Crystal & Symmetry & System & experiment & Method & Remark & Result \\
\hline
tetragonal NaCd$_{2}$AlSe$_{4}$ & I$\bar{4}$ & pressure: 2 GPa & - & DFT (PBEsol) & - & lowest optical phonon at the zone centre (negative if imaginary) 34.21 cm⁻¹; mean electronic relative permittivity 5.980; long-wavelength refractive index (mean over directions) 2.445; birefringence (extraordinary less ordinary index) -0.019 \\
CsBaBr3 & Pnma & - & - & DFT (r2SCAN) & - & mean electron effective mass 0.38 m_e \\
orthorhombic BaCaIrAgN & Imma & (001) plane strained biaxially by +0.5% & - & hybrid DFT (HSE06) & - & volume 22.7 Å³/atom \\
Mg4SeTe3 & P-4m2 & - & - & DFT (r2SCAN) & - & lowest optical phonon at the zone centre (negative if imaginary) 47.68 cm⁻¹; mean lattice thermal conductivity at 300 K 11.68 W/(m K); lattice thermal conductivity across the c axis at 300 K 12.60 W/(m K); lattice thermal conductivity along the c axis at 300 K 9.853 W/(m K); mean lattice thermal conductivity at 300 K with a single isotope of each element 12.35 W/(m K) \\
rhombohedral CdPbBr$_{6}$ & R$\bar{3}$ & - & - & BEEF-vdW & - & elastic constant C33 32.84 GPa; elastic constant C44 9.49 GPa; Poisson's ratio (Hill average) 0.295; longitudinal speed of sound in a polycrystal 2.339 km/s; transverse speed of sound in a polycrystal 1.262 km/s; elastic Debye temperature 129.2 K \\
trigonal Pt$_{3}$Ag$_{2}$Cu & P$\bar{3}$m1 & -1% axial strain in the [11$\bar{2}$0] direction & - & DFT (r2SCAN) & - & lowest optical phonon at the zone centre (negative if imaginary) 31.34 cm⁻¹ \\
tetragonal Be$_{2}$CdPbSe$_{4}$ & I$\bar{4}$ & - & - & HISS & - & volume 23.6 Å³/atom \\
CaF2-type NiSi$_{2}$ & - & - & plasma energy 4.6 eV (Drude fit to optical constants) & r2SCAN+rVV10 & - & density of states within about 0.2 eV of the Fermi level 0.272 states/eV per atom; mean Fermi velocity 6.597 10⁵ m/s; Drude plasma energy (mean over directions) 5.322 eV; resistivity times mean free path, ρλ (mean over directions) 13.90 10⁻¹⁶ Ω m² \\
orthorhombic Zn$_{7}$S$_{3}$Te$_{4}$ & Imm2 & [001], [100] shear strain component = +3% & - & hybrid DFT (HSE06) & - & lowest optical phonon at the zone centre (negative if imaginary) 37.86 cm⁻¹ \\
tetragonal VFe$_{4}$ & I4/mmm & - & - & SCAN & doubtful: it includes the strain energy of another functional's geometry & formation energy -0.13 eV/atom \\
hexagonal SrGa$_{2}$P$_{2}$ & P6$_{3}$/mmc & at the lattice parameters of SrAl$_{2}$P$_{2}$ & - & DFT (r2SCAN) & - & mean distance to the nearest neighbour 2.580 Å; mean distance from the Ga site to its 4 nearest neighbours 2.460 Å \\
γ-Ca2SiO4 & Pnma & - & - & r2SCAN+D3(BJ)-ATM & without LO-TO splitting & highest zone-center phonon frequency 941 cm-1 \\